r2SCAN meta-GGA predicts that the (110) surface of LaTa2Ru3 (P4/mmm) (8.9 Å film) has an average nearest-neighbor distance ⟨d_NN⟩ of 2.683 angstrom, a slab thickness between the outermost nuclei of 7.979 angstrom and a smallest interatomic separation of 2.513 angstrom.

Measurements on As2 Ca2 Cd1 (Cmc21) find a band gap of 1.0 eV (UV/vis absorption). DFT-LDA predicts that As2 Ca2 Cd1 (Cmc21) has a theoretical lowest direct bandgap of 0.798 eV.

BEEF-vdW gives an O_i^{0} center in As2 Ba1 La1 Pd2 (P-3m1) (periodic cell with 24 atoms) a density of electronic states g(E) within roughly 0.4 eV on either side of the Fermi level of 0.320 states/eV per atom.

DFT (PBEsol) gives Mo substituting for Ta in TaVN (P3m1) (1 in 9) a density of electronic states g(E) within roughly 0.4 eV on either side of the Fermi level of 0.525 states/eV per atom.

PBEsol+D3(BJ) predicts that β-rubidium silanide (remark: doubtful: it includes the strain energy of another functional's geometry) has a formation enthalpy of -0.2 eV atom⁻¹.

BEEF-vdW gives Cr1 Ni3 Pt1 (C2/m) a theoretical energy band gap of 0.0 eV.

r2SCAN meta-GGA gives Au1 In1 Sc1 (P-6m2) a lattice parameter along the a axis of 4.674 angstrom, a c-axis length of 3.266 angstrom, a mass density of 9.587 g/cm^3, an average nearest-neighbor distance ⟨d_NN⟩ of 2.850 angstrom and a smallest interatomic separation of 2.698 angstrom.

rev-vdW-DF2 gives the (110) Al5 Cu1 Ir4 surface (P4/mmm) (film 8.4 angstroms in thickness) a WF of 5.3 eV.

HSE06 hybrid DFT predicts that the (110) Ga1 Sc3 Zn2 surface (P4/mmm) (film 7.0 angstroms in thickness) has a WF of 4.0 eV.

r2SCAN meta-GGA predicts that the (100) Ni3 V1 surface (Pmmn) (film 6.1 angstroms in thickness) has a WF of 5.0 eV.

r2SCAN meta-GGA predicts that the (11-20) surface of Ni2CuAl2 (P3m1) (4.0 Å film) (remark: doubtful) has a density of electronic states g(E) within roughly 0.2 eV on either side of the Fermi level of 0.590 states/eV per atom.

SCAN predicts that a (11-20)-oriented surface of silver aluminum selenide (AgAlSe2) (R-3m) (film 5.6 angstroms in thickness) has an electron affinity (EA) of 4.3 eV.